First-principles data

When Pb2Ge5C in P3m1, trigonal is calculated with PBEsol, the mean atomic volume is 23.9 A^3/atom.
We ran SevenNet-0+D3(BJ) (machine-learned potential) on In2GaAlO6 in R3 (at 4 GPa) and found that its mean atomic volume is 10.8 A^3/atom.
We ran PBEsol on LaYRu6Si4 in Pmmm, orthorhombic (-1% biaxial strain in the (010) plane) and found that its mean atomic volume is 15.9 A^3/atom.
We ran PBE on InAlPBi in P3m1 and found that its mean atomic volume is 29.2 A^3/atom.
We ran PBEsol on HgZnSSe in R3m, rhombohedral (at 4 GPa) and found that its mean atomic volume is 22.4 A^3/atom.
We ran PBEsol on Nb5MoN6 in P-6m2 (+0.8% biaxial strain in the (0001) plane) and found that its mean atomic volume is 10.7 A^3/atom.
When In2Ga3Sb5 in R3m, rhombohedral is calculated with MACE-MPA-0 (machine-learned potential), the mean atomic volume is 32.3 A^3/atom.
We ran r2SCAN on Sr2RuNbO6 in I4/m, tetragonal (+0.8% biaxial strain in the (001) plane) and found that its mean atomic volume is 12.7 A^3/atom.
As measured, GeTe (Fm-3m) has a volume of 26.81 Å³/atom (diffraction). We ran r2SCAN on cubic GeTe and found that its mean atomic volume is 26.6 A^3/atom.
When Si2GeO6 in C222, orthorhombic (-1% uniaxial strain along [100]) is calculated with PBEsol+D3, the mean atomic volume is 14.4 A^3/atom.
When AlBAs2 in P-6m2, hexagonal is calculated with PBE+D3, the mean atomic volume is 23.5 A^3/atom.
When SnGeSi6 in Pm (+1.5% uniaxial strain along [010]) is calculated with PET-MAD-S 1.6 (machine-learned potential), the mean atomic volume is 22.3 A^3/atom.
When CoAuSn8 in C222, orthorhombic is calculated with r2SCAN, the mean atomic volume is 23.7 A^3/atom.
We ran PBE on In2Al3As5 in R3m, rhombohedral and found that its mean atomic volume is 25.8 A^3/atom.
When MoVS2Se2 in P3m1, trigonal is calculated with PBE+D3(BJ), the mean atomic volume is 18.1 A^3/atom.
Experiment gives unstrained SiC (R3m) a volume of 10.33 Å³/atom (diffraction). When 4H-SiC (+0.75% biaxial strain in the (0001) plane) is calculated with CHGNet 0.3.0 (machine-learned potential), the mean atomic volume is 10.6 A^3/atom.